Computed values

When NbSiC2 (P3m1) is calculated with r²SCAN, the resistivity times mean free path, ρλ (mean over directions) is 10.75 10⁻¹⁶ Ω m², the resistivity times mean free path, ρλ (in the basal plane) is 12.19 10⁻¹⁶ Ω m², the resistivity times mean free path, ρλ (along c) is 8.702 10⁻¹⁶ Ω m², the Poisson's ratio (Hill average) is 0.294, the longitudinal speed of sound in a polycrystal is 8.166 km/s and the transverse speed of sound in a polycrystal is 4.411 km/s.
We ran r²SCAN on ordered Ga0.5Al0.5N (R3m, rhombohedral) (-0.8% biaxial strain in the (0001) plane) and found that its mean electron effective mass is 0.24 electron masses.
We ran PBE on W2IrPt (Pmm2) and found that its volume is 15.3 Å³ per atom.
We ran PBEsol on chalcopyrite lithium gallium telluride and found that its bulk modulus is 29 GPa.
When rock-salt sodium fluoride (+1% biaxial strain in the (001) plane) is calculated with PBEsol, the lowest optical phonon at the zone centre (negative if imaginary) is 223.3 cm⁻¹.
When aluminum arsenide (-1.5% biaxial strain in the (001) plane) is calculated with GFN1-xTB (tight binding), the volume is 21.4 Å³ per atom. Measurements on unstrained AlAs (F-43m) find a volume of 22.67 Å³/atom (diffraction).
When α-yttrium dicarbide is calculated with SevenNet-0 (machine-learned potential), the volume is 14.1 Å³ per atom. Experiment gives it a volume of 13.95 Å³/atom (diffraction).
We ran WC on WTa (P4/mmm, tetragonal) (3 + 3 superlattice) and found that its density of states within about 0.4 eV of the Fermi level is 0.657 states/eV per atom.
When Os (P63/mmc) (+1.6% biaxial strain in the (0001) plane) is calculated with optB86b-vdW, the density of states within about 0.2 eV of the Fermi level is 0.628 states/eV per atom, the mean Fermi velocity is 7.604 10⁵ m/s, the Drude plasma energy (mean over directions) is 8.193 eV, the Drude plasma energy (in the basal plane) is 7.620 eV, the Drude plasma energy (along c) is 9.232 eV and the resistivity times mean free path, ρλ (mean over directions) is 5.684 10⁻¹⁶ Ω m².
When zinc-blende ZnO (+2% uniaxial strain along [001]) is calculated with GW (G0W0 from PBE), the theoretical smallest direct gap is 1.776 eV. In experiments on unstrained ZnO (zinc blende, F-43m), the band gap is 3.27 eV.
We ran mBJ on NaNCO (R3m, rhombohedral) (+1% biaxial strain in the (0001) plane) and found that its mean electron effective mass is 0.71 electron masses.
We ran PBEsol on Pb2Si (Fm-3m, cubic) and found that its density is 8.604 g/cm³, its mean distance to the nearest neighbour is 3.027 Å, its lattice constant a is 6.990 Å and its mean distance from the Pb site to its 4 nearest neighbours is 3.027 Å.
When SnCaN2 (R-3m, rhombohedral) is calculated with PBEsol, the formation energy is 0.03 eV per atom.
We ran PBEsol on Nb2InC MAX phase (P63/mmc) and found that its resistivity from phonons at 300 K (in the basal plane) is 17.61 μΩ cm, its resistivity from phonons at 300 K (along c) is 33.43 μΩ cm, its electron-phonon coupling constant λ is 0.330 and its electrons' mean free path at 300 K is 7.460 nm.
When AuTa3 (Fm-3m, cubic) is calculated with PET-OMAD-S (machine-learned potential), the volume is 17.3 Å³ per atom. As measured, AuTa3 (Pm-3n) has a volume of 17.78 Å³/atom (diffraction).
When sodium azide (R-3m, rhombohedral) is calculated with PBEsol+D3(BJ) (remark: doubtful: it includes the strain energy of another functional's geometry), the formation energy is -0.31 eV per atom. In experiments on it, the formation enthalpy is 21.7 kJ/mol (298.15 K).